First-principles data

- orthorhombic Ni14IrZn (Amm2, orthorhombic): r²SCAN net moment 0.63 μB per atom
- monoclinic CuHgMn2O6 (C2/m, monoclinic): r²SCAN+U nearest neighbours (Mn–O) 1.84 Å, nearest neighbours (Cu–O) 1.93 Å, nearest neighbours (Hg–O) 2.04 Å
- monoclinic FeP3O11 (C2/c, monoclinic): r²SCAN+U electron density of states mass 38 m_e, effective density of conduction states at 300 K 5.8e+21 per cm³, distance to the next conduction band of its spin 0.00 eV, hole mass 23 m_e, hole density of states mass 15 m_e, effective density of valence states at 300 K 1.5e+21 per cm³
- tetragonal Ti4NbRh3 (P4/mmm, tetragonal): r²SCAN field gradient Vzz (Nb) 9.52 ×10²¹ V/m², field gradient's asymmetry (Nb) 0.00, quadrupole coupling size (Nb) 73.6 MHz, highest NQR line (Nb) 12.3 MHz
- tetragonal Fr2PdBr5 (P4/mmm, tetragonal): r²SCAN+rVV10 mean Bader basin volume (Fr) 41.7 Å³, mean Bader basin volume (Pd) 15.2 Å³, mean Bader basin volume (Br) 35.7 Å³
- rhombohedral Ag4ZnAl2 (R-3m, rhombohedral): r²SCAN nearest neighbours (Ag–Al) 2.63 Å, nearest neighbours (Ag–Zn) 2.73 Å
- rhombohedral Zr3Co8Ir (R3m, rhombohedral): r²SCAN mean Bader basin volume (Zr) 13.1 Å³, mean Bader basin volume (Co) 12.8 Å³, mean Bader basin volume (Ir) 20.1 Å³
- triclinic LiMn2Cl6 (P1, triclinic): r²SCAN+U energy of formation -1.53 eV per atom
- gamma-lithium phosphate: r²SCAN theoretical least direct gap 6.70 eV [experiment: optical gap 8.37 eV (single crystal, 78 K, optical absorption edge at K = 100 cm-1)]
- orthorhombic YMgNi2 (Amm2, orthorhombic): r²SCAN interband ε2 (0.5 eV) 53, interband ε2 (0.75 eV) 56, interband ε2 (1 eV) 48, interband ε2 (1.25 eV) 28, interband ε2 (1.5 eV) 23, interband ε2 (2 eV) 18
- orthorhombic ErRhSi (Pnma, orthorhombic): r²SCAN permittivity at 633 nm (ε1) 5.5, permittivity at 633 nm (ε2) 13
- C14H12CuN8S2 (C2/c): r²SCAN+rVV10 bulk over shear modulus 2.69, longitudinal sound speed 3.74 km/s, transverse sound speed 1.86 km/s, mean sound speed 2.09 km/s, Debye temperature 283 K, minimum lattice thermal conductivity 0.86 W/(m K)
- trigonal Ba3MnSb2O9 (P-3m1, trigonal): r²SCAN+U field gradient Vzz (Mn) -0.95 ×10²¹ V/m², field gradient's asymmetry (Mn) 0.06, quadrupole coupling size (Mn) 7.60 MHz, highest NQR line (Mn) 2.28 MHz, field gradient Vzz (Sb) 5.65 ×10²¹ V/m², field gradient's asymmetry (Sb) 0.04
- W2Si (Fddd): r²SCAN elastic constant (C44) 152 GPa, elastic constant (C55) 157 GPa, elastic constant (C66) 147 GPa
- rhombohedral Pd2PtBi4 (R-3m, rhombohedral): r²SCAN states at Fermi level with spin-orbit coupling 0.49 per eV per atom
- monoclinic TlAgHfS3 (P2_1/m, monoclinic): r²SCAN electron density of states mass 1.5 m_e, effective density of conduction states at 300 K 4.8e+19 per cm³, distance to the next conduction band 0.25 eV, hole mass 1.1 m_e, hole density of states mass 2.4 m_e, effective density of valence states at 300 K 9.3e+19 per cm³